1. Ta2Ti3Si4 (space group P21/c), on the lattice of Zr2Ti3Si4: r²SCAN calculated E_g 0.0 eV
2. CsInAs (space group C2/m): TM (remark: doubtful) harmonic average of the effective mass of holes over crystal directions 1.257 m0
3. zirconium monosulfide (ZrS) (space group P4/nmm), +1% [100] uniaxial strain: vdW-DF3-opt1 average volume per atom 18 A^3/atom [measured: unstrained ZrS (P4/nmm): volume 19.88 Å³/atom (diffraction)]
4. PdMg2O3 (space group Immm), +6.75% shear, axes [100] and [010]: mBEEF near-Fermi-level density of states (DOS, window half-width ≈ 0.2 eV) 0.576 states/eV per atom
5. Al3Mo2 (space group I4/mmm), +2.4% biaxial strain parallel to (001), zero out-of-plane strain: HSE06 calculated E_g 0.0 eV
6. Sn2CoMgO6 (space group R3): HSE06 electron effective mass m* 0.30 m0
7. BiSnAg2Au2 (space group Cmcm): PET-OMat-S (machine-learned potential) Hill shear modulus 16.90 GPa, modulus of elasticity (Hill average) 47.27 GPa, Poisson's ratio (Hill) 0.398, speed of sound (longitudinal, polycrystalline) 2.909 km/s, polycrystalline transverse sound velocity 1.196 km/s, Debye temperature Θ_D from the average sound velocity 143.9 K
8. GeIn4STe6 (space group P-3m1): HSE06 calculated E_g 0.0 eV
9. TiY4Sb5 (space group I4/m): PBEsol average volume per atom 27 A^3/atom
10. Pt2CoMgB (space group P4/mmm), in the MgCoNi2B lattice: r²SCAN elastic constant C11 883.2 GPa, elastic constant C12 307.4 GPa, elastic constant C44 105.0 GPa, largest local spin magnetic moment μ_spin 0.000 μ_B, Poisson's ratio (Hill) 0.331, speed of sound (longitudinal, polycrystalline) 6.083 km/s
11. La4HF3Cl8 (space group Imm2), at 1.5 GPa: HSE06+D3 calculated minimum vertical band gap 5.554 eV
12. Co3LuPu4 (space group I4/mcm): SevenNet-0 (machine-learned potential) (remark: doubtful: it relaxed to a cell whose proportions differ from the given one's by over 8%; without LO-TO splitting) top zone-centre optical mode 223 cm⁻¹